Cu-Zn compound CuZn [No. 166]; DFT-PBEsol; volume 12.4 Å³ per atom [lab value: CuZn (Pm-3m): volume 12.77 Å³/atom (diffraction)]
4H-SiC; DFT-r2SCAN; volume 10.3 Å³ per atom [lab value: SiC (R3m): volume 10.33 Å³/atom (diffraction)]
SrCaHfGeO6 [No. 216]; MACE-MPA-0 (machine-learned potential); volume 12.4 Å³ per atom
ZrSiO4 [F-43m]; DFT-PBE; volume 23.8 Å³ per atom [lab value: ZrSiO4 (I41/amd): volume 10.86 Å³/atom (diffraction)]
Na2Ag2SeTe [No. 99]; PBEsol+D3; volume 22.4 Å³ per atom
θ-Al2O3 [C2/m]; DFT-PBEsol; volume 9.5 Å³ per atom [lab value: volume 9.37 Å³/atom (diffraction)]
titanium zirconium oxide Ti3ZrO8 [No. 111]; SevenNet-l3i5 (machine-learned potential); volume 10.5 Å³ per atom
Sc2In4AlGaN8 [No. 38]; DFT-PBE (remark: doubtful: the cells may differ in a second way, such as a distortion that only some of them made, so their differences needn't come from the stated change); volume 11.9 Å³ per atom
orthorhombic ZnGeN2 [Pna21]; DFT-PBE; volume 11.7 Å³ per atom [lab value: volume 11.40 Å³/atom (diffraction)]
SnGe2Si5 [No. 6]; DFT-PBE; volume 22.9 Å³ per atom
Ag3CrO4Cl [No. 129]; PET-MAD-S 1.6 (machine-learned potential); volume 15.9 Å³ per atom [lab value: volume 16.10 Å³/atom (293 K, diffraction)]
indium oxide In2O3 [No. 11]; DFT-r2SCAN; volume 12.2 Å³ per atom [lab value: In2O3 (R-3c): volume 12.61 Å³/atom (diffraction)]
barium scandium sulfide Ba3Sc2S6 [No. 139]; DFT-PBEsol; volume 26.9 Å³ per atom
calcium osmium hydride Ca2OsH6 [No. 225]; r²SCAN+SOC; volume 10.5 Å³ per atom
lithium gallium carbide LiGaC [No. 216]; DFT-PBEsol (remark: doubtful); volume 10.0 Å³ per atom
Ru-Rh compound Ru3Rh [No. 59]; DFT-PBE; volume 13.8 Å³ per atom
GaScPN [I-4m2]; MACE-MPA-0 (machine-learned potential); volume 14.6 Å³ per atom
CsSrBr2Cl [Pm]; PET-MAD-S 1.6 (machine-learned potential); volume 40.5 Å³ per atom
hafnium tungsten oxide HfWO4 [No. 65]; DFT-PBEsol; volume 11.8 Å³ per atom
zircon LuVO4; r²SCAN+rVV10; volume 12.6 Å³ per atom [lab value: volume 12.80 Å³/atom (298 K, diffraction)]
Li4SiGeO6 [No. 8]; DFT-PBEsol; volume 10.2 Å³ per atom
moncheite (PtTe2); CHGNet 0.3.0 (machine-learned potential) (remark: doubtful: it relaxed to a cell whose proportions differ from the given one's by over 8%); volume 26.5 Å³ per atom [lab value: volume 24.43 Å³/atom (diffraction)]
SnGeTe2 [No. 8]; DFT-r2SCAN; volume 30.4 Å³ per atom
palladium platinum arsenide PdPtAs4 [No. 2]; PET-OMAD-S (machine-learned potential); volume 19.8 Å³ per atom
vanadium niobium sulfide VNbS4 [No. 6]; PBE+D3(BJ); volume 17.5 Å³ per atom
lithium silver fluoride LiAgF2 [No. 122]; DFT-PBE; volume 13.8 Å³ per atom
BaSrTiSnO6 [No. 216]; PBEsol+U; volume 13.0 Å³ per atom
hexagonal LaCl3; DFT-r2SCAN; volume 26.8 Å³ per atom
Li6VCl8 [Fm-3m]; DFT (LDA); volume 16.3 Å³ per atom [lab value: volume 18.18 Å³/atom (diffraction)]
H2NiSO5 [No. 15]; DFT-PBE; volume 9.8 Å³ per atom [lab value: volume 9.52 Å³/atom (273 K, diffraction)]
Ge2SiN4 [No. 11]; DFT-PBE; volume 12.0 Å³ per atom
lanthanum yttrium tantalum oxide LaYTa2O8 [No. 5]; MACE-MPA-0 (machine-learned potential); volume 13.3 Å³ per atom